Calculated properties

Experimentally, ZrTi2O (Cmmm) has a volume of 15.04 Å³/atom (diffraction). Within MS0, ZrTi2O in Imma (remark: doubtful: the cells may differ in a second way, such as a distortion that only some of them made, so their differences needn't come from the stated change) is found to have a volume of 15.0 Å³ per atom.
Within HSE06+D3, As2Se3 in P-3m1 is found to have a lowest optical phonon at the zone centre (negative if imaginary) of 26.68 cm⁻¹.
Within DFT-r2SCAN, Pd3RhCo6 in Amm2 is found to have a density of states within about 0.4 eV of the Fermi level of 0.886 states/eV per atom, a spin polarisation near the Fermi level of -64.30 % and a largest spin moment on one atom of 2.052 μB.
Within optB86b-vdW, Al2C in P-3m1 is found to have an energy of formation of 0.23 eV per atom.
Within r2SCAN+SOC, K3Sc3Se2STe3 in Cm (uniaxial strain ∥ [100]: +0.8%) is found to have an energy relative to the unstrained cell of 0.358 meV/atom and a uniaxial stress, positive in tension of 0.501 GPa.
CdI2-type SiS2 (uniaxial [11-20] strain of +2.25%, laterally clamped) was studied in r2SCAN+D3(BJ), where its mean distance to the nearest neighbour equals 2.291 Å, its shortest distance from S to its first shell of neighbours equals 2.291 Å and its longest distance from S to its first shell of neighbours equals 2.323 Å.
Within DFT-PBEsol, CsKNa2Te2 in P4mm is found to have a static permittivity of 9.6.
Within PBE0, SrAgSb in P63mc (on the lattice of CaAgSb) (remark: doubtful: the step to a band edge, which was taken from another method's bands, may not hold here) is found to have a calculated smallest direct gap of 1.929 eV.
Within DFT-PBEsol, Ba3As6N8O6 in P-3 is found to have a hole mass (harmonic mean over directions) of 2.219 m_e, a shear modulus (Hill average) of 34.93 GPa, a Young's modulus (Hill average) of 89.79 GPa, an elastic constant C11 of 141.3 GPa, an elastic constant C12 of 53.12 GPa and an elastic constant C13 of 36.67 GPa.
Within DFT-r2SCAN, K4ZnNiSe4 in C2/m is found to have a volume of 26.9 Å³ per atom.
Within MACE-MPA-0 (machine-learned potential), LaYMn2Ru2P4 in C222 (remark: without LO-TO splitting) is found to have a top optical phonon of 334 cm⁻¹.
Within DFT-r2SCAN, Ti6AlGaC2 in Fm-3m is found to have a bulk modulus of 163 GPa.
Within DFT-r2SCAN, HfGe2Si3N8 in R-3m is found to have a density of 6.368 g/cm³, a mean distance to the nearest neighbour of 1.899 Å, a lattice constant a of 5.727 Å, a lattice constant c of 14.32 Å and a mean distance from the Hf site to its 6 nearest neighbours of 2.092 Å.
In the lab, unstrained LaInO3 (orthorhombic perovskite, Pnma) shows a static permittivity of 23.7 (single crystal). orthorhombic LaInO3 in Pnma (-2.25% uniaxial strain along [100], other dimensions held) was studied in DFT-r2SCAN, where its static permittivity equals 23.6.
Within DFT-r2SCAN, BaPdZn2Si in I4mm (+3% [110]/[001] shear strain) is found to have a lowest optical phonon at the zone centre (negative if imaginary) of 78.53 cm⁻¹.
Within DFT-PBEsol, CoRuAg in I4mm is found to have a lowest optical phonon at the zone centre (negative if imaginary) of 111.5 cm⁻¹.